DFT results

Within rigid-ion Morse (force field), strontium stannate (C2/m, #12) (remark: doubtful: it relaxed to a cell whose proportions differ from the given one's by over 8%) is found to have a V/N of 15.2 Å³ per atom. When SrSnO3 (Pnma) is measured, the volume is 13.07 Å³/atom (diffraction). Within DFT-r2SCAN, Ba2PtSe (P4/mmm, #123) is found to have a V/N of 34.7 Å³ per atom. zinc-blende aluminum phosphide ((111) plane strained biaxially by +1.5%) was studied in GFN1-xTB (tight binding), where its V/N equals 22.0 Å³ per atom. Within Tersoff (force field), Si7C (Pmm2, #25) (uniaxially strained by +1.2% along [010]) is found to have a V/N of 17.1 Å³ per atom.